First-principles data

Crystal, Space group, System, Method, Remark, Result, experiment
FeCr5Se3Te3, "P3m1, No. 156", -, r2SCAN, doubtful: it includes the strain energy of another functional's geometry, formation energy per atom -0.3 eV/atom, -
CuC5N3H4S, P21, -, r2SCAN+rVV10, -, mean atomic volume 11 Å³/atom, "volume = 12.08 Å³/atom (293 K, diffraction)"
SrCaHf2O6, P4/mmm, on the lattice of SrCaTi2O6, LAK, -, theoretical Eg (direct) 4.829 eV, -
SnZrBa2O6, "P4/mmm, No. 123", (100)-plane biaxial strain: -1.5%, PBEsol, -, mean atomic volume 14 Å³/atom, -
Pt7TiSi5Ge3, "Pm, No. 6", -, PBE, -, theoretical electronic band gap 0.0 eV, -
Zr2CN, "Pnma, No. 62", -, LDA, -, mean atomic volume 12 Å³/atom, -
GeSiO4, "P21, No. 4", "biaxially strained by -3.6% in the (100) plane, cell otherwise fixed", HSE06, -, theoretical electronic band gap 5.8 eV, -
In2SbBi, "P4mm, No. 99", (110)-plane biaxial strain: +2.4%, LDA (VWN), -, theoretical electronic band gap 0.0 eV, -
Zr3Hf, "P63/mmc, No. 194", (0001)-plane biaxial strain: +1.6%, PBEsol, -, mean atomic volume 23 Å³/atom, -
TiReTe4, P-6m2, at 3 GPa, PBE, -, spin polarization near EF 12.07 %; largest single-site spin moment (m_max) 0.374 Bohr magnetons, -
lithium iron phosphate, "Fdd2, No. 43", -, PBE, -, calculated density 3.521 g cm⁻³; average nearest-neighbour interatomic distance 1.702 Å; lattice parameter a 5.661 Å; unit-cell edge length b 11.25 Å; lattice parameter c 9.343 Å; min. NN distance for Fe 2.031 Å, "LiFePO4 (olivine, Pnma): density = 3.6 g/cm³ (theoretical density)"
MnCrB8, "P2/m, No. 10", -, PBE, -, mean atomic volume 7 Å³/atom, -